Simulation summary

According to PET-OMat-S+D3(BJ) (machine-learned potential), Ga8TeSe7 (P3m1, no. 156) has a volume of 25.2 Å^3/atom.

At the PBEsol level, TaNbSe5 (Amm2, no. 38) (pressure: 1.5 GPa) shows a volume of 26.9 Å^3/atom.

At the LDA level, ScHg3C (Pm-3m) shows a volume of 19.3 Å^3/atom.

According to SevenNet-l3i5 (machine-learned potential), TiSiC2 (P3m1) (P3m1 order with 25% unlike pairs) has a volume of 11.7 Å^3/atom.

At the PBEsol level, LaYAl2O6 (I-42m) (+2.4% biaxial strain in the (001) plane) shows a volume of 10.7 Å^3/atom.

According to PBEsol, Sr2HfRuO6 (I4/m) (-1% biaxial strain in the (100) plane) has a volume of 12.5 Å^3/atom.

In the lab, MgS (Fm-3m) shows a volume of 17.61 Å³/atom (diffraction). At the PBEsol level, MgS (magnesium sulfide) (F-43m, no. 216) shows a volume of 22.5 Å^3/atom.

At the MACE-MPA-0 (machine-learned potential) level, Mg3Zn5O8 (P3m1, no. 156) shows a volume of 12.3 Å^3/atom.